Simulation summary

We ran r2SCAN+rVV10 on Co3WTi4 in P4/mmm and found that its volume per atom is 13.6 Å^3/atom.
When VRh3 in Pm-3m is calculated with OFR2, the volume per atom is 13.3 Å^3/atom. In the lab, VRh3 (Pm-3m) shows a volume of 13.55 Å³/atom (diffraction).